compound; space group; case; functional; remark; highest Γ-point phonon frequency [cm^-1]; measured
InAlPSb; R3m; -1% biaxial strain in the (0001) plane; PBEsol; without LO-TO splitting; 413; -
niobium carbide; P63/mmc; using the NbN cell parameters; PBEsol; without LO-TO splitting; 637; -
ZrPb; Pm-3m; -; PET-OMat-S (machine-learned potential); without LO-TO splitting; 134; -
KLaHf2O6; I-42m; uniaxial strain ε = -1.5% along [001]; PBEsol; without LO-TO splitting; 821; -
trigonal tellurium; P3221; uniaxial strain ε = +3.6% along [0001]; r²SCAN+rVV10; without LO-TO splitting; 131; unstrained Te (crystalline tellurium (helical chains), P3121): highest zone-centre phonon 144 cm⁻¹ (Raman spectroscopy)
K2Ag2SeTe; P4mm; uniaxial strain ε = +1.6% along [001]; PET-OMat-S+D3(BJ) (machine-learned potential); without LO-TO splitting; 148; -
zinc-blende ZnS; F-43m; +2% biaxial strain in the (111) plane, other dimensions held; Stillinger-Weber (force field); without LO-TO splitting; 457; unstrained ZnS (F-43m): highest zone-centre phonon 277 cm⁻¹ (Raman scattering at room temperature)
CoPdNi2; Pmm2; -; PBEsol; without LO-TO splitting; 279; -
WTiO4; Cmmm; -; PET-OMat-S (machine-learned potential); "doubtful: it relaxed to a cell whose proportions differ from the given one's by over 8%; without LO-TO splitting"; 739; -
SnSiO4; Cmmm; (001) in-plane biaxial strain of +2%; rigid-ion Morse (force field); without LO-TO splitting; 897; -
Ni3O4 spinel; -; biaxially strained by +3% in the (001) plane, cell otherwise fixed; PBEsol; without LO-TO splitting; 582; -
Na2CuNbO4; P-6m2; -; MACE-MPA-0 (machine-learned potential); without LO-TO splitting; 765; -